Ag₆Mo₁₀O₃₃ (P1̄), geometry optimized at the r²SCAN+rVV10 level / DFT (r2SCAN) / electronic part of the relative permittivity (ε_el) 5.18
rutile TiO2 (P42/mnm) / r2SCANh / electronic part of the relative permittivity (ε_el) 6.35; vs measured: electronic permittivity 7.37 (rutile, weighted mean over directions)
melilite-type Ca₂ZnSi₂O₇ / HSE06+D3 / electronic part of the relative permittivity (ε_el) 2.78
ilmenite NiTiO3 (R-3), on the r2SCAN+U structure / hybrid DFT (HSE06) (remark: on the structure from r²SCAN+U) / electronic part of the relative permittivity (ε_el) 5.15
Sr2CuO2Cl2 (I4/mmm) / hybrid DFT (HSE06) / electronic part of the relative permittivity (ε_el) 3.70; vs measured: electronic permittivity 3.8 (quoted experimental value)
orthorhombic GeS (Pnma) / DFT (r2SCAN) / electronic part of the relative permittivity (ε_el) 9.36; vs measured: electronic permittivity 14.8 (along c)
KTP-type thallium titanyl phosphate / HSEsol / electronic part of the relative permittivity (ε_el) 3.96
hexagonal perovskite Ba₅Nb₄O₁₅ / DFT (r2SCAN) / electronic part of the relative permittivity (ε_el) 4.61
barium magnesium tantalate (P3̄m1), geometry optimized at the r²SCAN+rVV10 level / DFT (r2SCAN) / electronic part of the relative permittivity (ε_el) 4.27
La2MgTiO6 (P21/c) / HSE06+D3 / electronic part of the relative permittivity (ε_el) 4.50
CaSi2B2O8 (Pnma) / DFT-LDA / electronic part of the relative permittivity (ε_el) 2.89
alpha-dibismuth trimolybdenum dodecaoxide / RPBE (remark: it relaxed far from the starting structure) / electronic part of the relative permittivity (ε_el) 3.71
montebrasite (LiAl(PO₄)(OH)) / DFT (PBE) / electronic part of the relative permittivity (ε_el) 2.76
bismuthinite (Bi2S3) (Pnma) / BLYP (remark: it relaxed far from the starting structure) / electronic part of the relative permittivity (ε_el) 8.65; vs measured: electronic permittivity 10.9 (orthorhombic)
rock-salt tin telluride (Fm3̄m) / BLYP / electronic part of the relative permittivity (ε_el) 38.1; vs measured: electronic permittivity 46.3 (cubic, 298 K)
gadolinium scandate (Pnma), structure relaxed at the r²SCAN level / r2SCAN with independent particles and HSE06's gap / electronic part of the relative permittivity (ε_el) 4.08
zinc-blende ZnS (F4̄3m) / DFT (PBE) / electronic part of the relative permittivity (ε_el) 5.95; vs measured: electronic permittivity 5.07 (zincblende)
perovskite rubidium cobalt fluoride / RPBE / electronic part of the relative permittivity (ε_el) 2.89; vs measured: electronic permittivity 2.18 (infrared reflectivity fit)
pyrite FeS2 (Pa-3) / revPBE+D3 / electronic part of the relative permittivity (ε_el) 19.4; vs measured: electronic permittivity 21.32 (infrared reflectivity oscillator fit)
rock-salt lead sulfide, geometry optimized at the r²SCAN+rVV10 level / r2SCAN+rVV10 with independent particles and G0W0's gap / electronic part of the relative permittivity (ε_el) 13.3; vs measured: electronic permittivity 17 (cubic)
BaHo2ZnO5 (Pnma) / HSE06+D3 / electronic part of the relative permittivity (ε_el) 3.99
BaNd₂ZnO₅ (I4/mcm) / DFT (r2SCAN) / electronic part of the relative permittivity (ε_el) 4.42
CsCl-type CsBr (Pm-3m) / HSE06+D3 / electronic part of the relative permittivity (ε_el) 2.96; vs measured: electronic permittivity 2.83
NaBrO3 (P213) / BLYP / electronic part of the relative permittivity (ε_el) 2.68
wolframite-type zinc tungstate / r2SCAN+D3 / electronic part of the relative permittivity (ε_el) 4.93
BiTeI (P3m1) / B3LYP (remark: it relaxed far from the starting structure) / electronic part of the relative permittivity (ε_el) 5.67; vs measured: electronic permittivity 19 (in the basal plane)
spinel sodium tungstate / RPBE / electronic part of the relative permittivity (ε_el) 2.69
spinel CdCr2O4 (Fd-3m), on the r2SCAN+D4 structure / hybrid DFT (HSE06) (remark: on the structure from r²SCAN+D4) / electronic part of the relative permittivity (ε_el) 4.45; vs measured: electronic permittivity 4.6 (cubic spinel, single crystal, infrared reflectivity fit)
iron(II) bromide (P3̄m1), r2SCAN+U+rVV10 relaxed structure / r2SCAN+U+rVV10 with independent particles and r2SCAN+U+rVV10's gap / electronic part of the relative permittivity (ε_el) 4.30
strontium azide (Fddd) / PBE0 / electronic part of the relative permittivity (ε_el) 2.74
sodium molybdate (Fd3̄m) / revPBE+D3 / electronic part of the relative permittivity (ε_el) 2.87
LiGaO2 (Pna21) / DFT (r2SCAN) / electronic part of the relative permittivity (ε_el) 3.10; vs measured: electronic permittivity 2.931 (along b, ellipsometry)